Calculated properties

r²SCAN run on SnIrLu (P-62m, no. 189), (10-10)-oriented surface, 19.3 Å thick film (remark: doubtful) finished: DOS near EF (about ±0.2 eV) = 0.608 states/eV per atom
GGA-PBEsol run on CaLiSb (Pnma, no. 62), (001)-oriented surface, 12.3 Å thick film finished: fraction of incident light absorbed by the unsupported film at 589 nm = 11.25 %, fraction of incident light absorbed by the unsupported film at 193 nm = 12.46 %
r²SCAN run on AlHg2AgTe4 (I-42m, no. 121), In-on-Hg substitution, 25% In-doped finished: unit-cell edge length a = 6.523 Å, lattice constant c = 12.70 Å, ⟨d⟩ from the doped site to its 4 NNs = 2.899 Å, volumetric strain based on volume per atom = 2.231 %
r²SCAN run on ZrMo3C2N2 (C2/m), (010) surface, 5.9 Å film finished: vacuum work function = 3.53 eV
rev-vdW-DF2 run on Mo8Ti (I4/mmm, no. 139), neutral Mo-site vacancy (next to 6 Mo and 2 Ti), Ti-rich environment, 27 atoms per supercell (remark: doubtful: it includes the strain energy of another functional's geometry) finished: energy of formation = 3.48 eV
GGA-PBEsol run on CsRbK2Pt2Te4 (C2) finished: mean atomic volume = 33.9 Å3/atom
HSE run on ZrInAgTe3 (P-1, no. 2), P-on-Te substitution (3-fold site), 1 out of 18 finished: calculated E_LUMO − E_HOMO = 0.000 eV
HSE03 run on AlB2-type HfB2 (P6/mmm, no. 191), (10-11)-oriented surface, 19.2 Å thick film (remark: doubtful: it includes the strain energy of another functional's geometry) finished: γ_surf = 3.14 J/m2
HSE run on Sn6Ru4Ce (I-42m, no. 121), (001)-oriented surface, 14.6 Å thick film finished: vacuum work function = 4.75 eV
r²SCAN run on Mo4Ni3CrB4 (Aem2, no. 39) finished: ρ_calc = 8.622 g/cm³, ⟨dNN⟩ = 2.145 Å, unit-cell edge length a = 8.946 Å, b = 7.520 Å, lattice constant c = 7.501 Å, mean Cr–neighbor distance (4 nearest neighbors) = 2.212 Å
HSE run on ε-TiO, Ce-on-Ti substitution (6-fold site), 5.56% Ce-doped (remark: doubtful: the average over energy may be far from the value at the Fermi level itself, and can even change the other way) finished: DOS near EF (about ±0.4 eV) = 0.086 states/eV per atom
r²SCAN run on CoCrVNb (I4/mmm, no. 139) (remark: doubtful) finished: K0 = 173 GPa
WC run on OsAl, (110) film, about 11 Å thick, with Ir for the outermost Os finished: DOS near EF (about ±0.2 eV) = 0.666 states/eV per atom
GGA-PBEsol run on CuAu2Ag4 (Immm, no. 71) (remark: doubtful: the cell and its end members may not have kept one structure) finished: enthalpy of mixing ΔH_mix from the Immm end members Ag6Cu and Au6Cu = -26.12 meV per atom
TM run on AlY2LaC (P4/mmm, no. 123) finished: DOS near EF (about ±0.4 eV) = 0.571 states/eV per atom
r²SCAN run on Sc4CSb2 (I4/mmm, no. 139), neutral H interstitial, relative to the pure elements, supercell of 35 atoms finished: energy of formation = 0.29 eV
r²SCAN run on AgBO2 (I-42d, no. 122) finished: mean atomic volume = 9.2 Å3/atom
r²SCAN run on MnSc3C3 (Cmcm, no. 63), (001)-oriented surface, 11.7 Å thick film finished: calculated energy gap = 0.00 eV
DFT-LDA run on CaPS3 (R-3, no. 148), free-standing 2D crystal, N = 4 layers finished: IP = 6.96 eV
SOGGA run on In4TlI5 (Immm, no. 71), neutral In interstitial, relative to the pure elements, supercell of 30 atoms (remark: doubtful: it includes the strain energy of another functional's geometry) finished: energy of formation = 1.09 eV
r²SCAN run on PtCu2Al (C2/m), (010) surface, 6.9 Å film finished: vacuum work function = 4.44 eV
GGA-PBEsol run on K2Sc2As2O (I4/mmm), neutral O vacancy, 35-atom cell, from the pure elements finished: energy of formation = 6.26 eV
PBEsol+SOC run on chalcopyrite CuAlSe2 (I-42d), Ni substituting for Al, 1 in 10 (remark: doubtful: the moment doesn't fit the electron count, so bands are partly filled on this k-mesh) finished: net magnetic moment of the simulation cell (spin only) = 2.704 μ_B, maximum atom-resolved spin moment = 1.102 μ_B, largest orbital moment magnitude on any atom = 0.110 μ_B
OFR2 run on Mg9Ca2Ba (R-3m, no. 166) finished: DOS near EF (about ±0.4 eV) = 0.621 states/eV per atom
r²SCAN run on Sn3Ge7Si2 (C2, no. 5), neutral antisite Ge on the Si sublattice, 36 atoms per supercell finished: average outward breathing displacement of the defect's nearest neighbours = 0.043 Å, maximum displacement of a host atom from its unrelaxed position = 0.051 Å
PET-OMat-S (machine-learned potential) run on β-CuRbC2 finished: mean atomic volume = 25.6 Å3/atom [observed: volume 24.47 Å³/atom (diffraction)]
DFT-LDA run on Cu3Ir (R-3m, no. 166), (11-20)-oriented surface, 6.5 Å thick film (remark: doubtful: it includes the strain energy of another functional's geometry) finished: γ_surf = 2.83 J/m2
r²SCAN run on CoCs2SiO4 (Cmc21, no. 36), Al-on-Si substitution, 1 out of 4 finished: unit-cell edge length a = 5.848 Å, b = 12.48 Å, lattice constant c = 8.156 Å, ⟨d⟩ from the doped site to its 4 NNs = 1.771 Å, volumetric strain based on volume per atom = 0.733 %
HSE run on VTi2WC4 (R3m, no. 160), (11-20)-oriented surface, 7.5 Å thick film finished: vacuum work function = 4.05 eV
GGA-PBEsol run on InTiHf3 (Cmcm, no. 63), Ta-on-Hf substitution (site 2 of 3), 8.33% Ta-doped finished: DOS near EF (about ±0.4 eV) = 0.991 states/eV per atom
TM run on Rb2GeBr2I2 (I4/mmm, no. 139) (remark: doubtful: it includes the strain energy of another functional's geometry) finished: E_form = -1.34 eV atom⁻¹
HSE run on Ti8C5 (R-3m, no. 166), Cl-on-C substitution (site 2 of 3), 20% Cl-doped finished: DOS near EF (about ±0.4 eV) = 0.371 states/eV per atom